Simulation summary

Task: estimate the DFT-r2SCAN result for RuBe2Ga (space group Fm-3m).
Answer: magnetic moment 0.00 Bohr magnetons per atom

Q: What does r²SCAN+rVV10 give for CdSn4Te5 (space group P3m1, #156)?
A: The calculated band gap is 0.69 eV.

Q: What does DFT-r2SCAN give for Th2Pd2In (space group P4/mbm)?
A: The fraction of incident solar radiation absorbed by a flat surface is 41 %, the plasmonic quality factor −ε1/ε2 at 633 nm is 0.09, the R at 633 nm is 55 % and the visible light transmission (VLT) at 10 nm film thickness is 26 %.

Task: estimate the r²SCAN+rVV10 result for PoSe2 (space group Pnnm, #58).
Answer: magnetic moment 0.00 Bohr magnetons per atom

Task: estimate the DFT-r2SCAN result for Al2O6ThYb (space group Pmn2_1, #31).
Answer: bulk elastic modulus 198 GPa

Q: What does DFT-r2SCAN give for BaIrSn3 (space group I4mm)?
A: The density is 8.55 g/cm^3, the E_hull (compound itself excluded from the hull) is -38 meV/atom, the cohesive energy is 4.37 eV/atom and the density of states at the Fermi level is 0.34 per eV per atom.

Task: estimate the anisotropic Eliashberg theory in PBEsol result for ordered AgCd0.5Zn0.5 (space group P4/mmm, #123).
Answer: superconducting transition temperature from anisotropic Eliashberg theory 0.0 K

Task: estimate the DFT-r2SCAN result for Ir2Li21Nb3Te4 (space group P4/nmm, #129) (spin-paired calculation).
Answer: density 3.55 g/cm^3, cohesive energy 3.05 eV/atom and density of states at the Fermi level 0.342 per eV per atom

Q: What does DFT-r2SCAN give for BeCN2 (space group Pc)?
A: The ΔEf is -0.59 eV/atom.

Task: estimate the DFT-r2SCAN result for AlIrLiMg (space group F-43m, #216).
Answer: magnetic moment 0.00 Bohr magnetons per atom

Q: What does PBEsol, at 300 K with vibrations give for BSn3Zr5 (space group P6_3/mcm, #193)?
A: The mean atomic volume at T = 300 K from the PBEsol functional with lattice vibrations is 20.04 Å3/atom.

Q: What does DFT-r2SCAN give for kappa-carbide AlCCo3?
A: The calculated band gap is 0.00 eV.

Task: estimate the r²SCAN+rVV10 result for Ba2CdTe (space group Fm-3m, #225).
Answer: cell volume per atom 36.5 Å3/atom

Q: What does DFT-PBEsol give for SnZr3 (space group Pm-3m, #221)?
A: The cell volume per atom is 21.5 Å3/atom.
As measured, SnZr3 (Pm-3n) has a volume of 22.31 Å³/atom (diffraction).

Q: What does DFT-r2SCAN give for CuSeTl (space group P4/nmm, #129)?
A: The ΔEf is -0.30 eV/atom.
Experiment gives it a formation enthalpy of -81.37 kJ/mol (298 K, EMF of cells with a Cu+ solid electrolyte).

Task: estimate the r²SCAN+rVV10 result for KSmTe2 (space group R-3m, #166).
Answer: cell volume per atom 36.2 Å3/atom

Task: estimate the DFT-r2SCAN result for GeHfSi (space group Cmcm, #63).
Answer: cell volume per atom 17.0 Å3/atom

Task: estimate the DFT-r2SCAN result for anti-PbO-type CoSe.
Answer: site magnetic moment (max.) 1.66 μ_B, saturation magnetic polarisation Js 0.00 T, absolute spin polarisation at the Fermi level 0.0 % and magnetic energy difference ΔE = E_other − EFM (lowest-energy other order) -73 meV per magnetic atom

Q: What does r²SCAN+D4 give for α-As2Te3?
A: The CBM effective mass is 0.19 m_0.
Experiment gives it an electron mass of 0.36 m_e (300 K).

Task: estimate the DFT-r2SCAN result for B2CNb6 (space group P-31m, #162).
Answer: magnetic moment 0.00 Bohr magnetons per atom

Q: What does DFT-HSE06 give for La2MoO6 (space group I-42m, #121)?
A: The calculated direct band gap is 5.14 eV.
In experiments on it, the band gap is 3.65 eV (powder, absorption edge from reflection spectrum).

Q: What does a learned potential, which relaxed it where DFT didn't give for CaF4Pb3 (space group P4/mmm, #123)?
A: The V (MLIP-relaxed) is 18.69 Å3/atom, the ML-potential formation energy at its own relaxed geometry is -2.293 eV/atom and the energy above hull after MLIP-only relaxation is 180 meV/atom.

Task: estimate the DFT-r2SCAN result for ordered Hf0.5Ti0.5Os (space group P4/mmm, #123).
Answer: density 15.85 g/cm^3, E_hull (compound itself excluded from the hull) 50 meV/atom, cohesive energy 7.56 eV/atom and density of states at the Fermi level 0.16 per eV per atom

Task: estimate the r²SCAN+rVV10 result for ClCuSe2 (space group P2_1/c, #14).
Answer: mh* along the heaviest direction 14.87 m_0, energy separation to the next band at the valence band maximum 0.07 eV, minimum interband spacing to the next-higher band over near-edge electron states 0.23 eV, minimum energy spacing between the highest and second-highest valence bands near the band edge 0.00 eV, smallest effective mass of holes parallel to the layers 1.00 m_0 and ratio of largest to smallest in-plane hole effective mass 1.4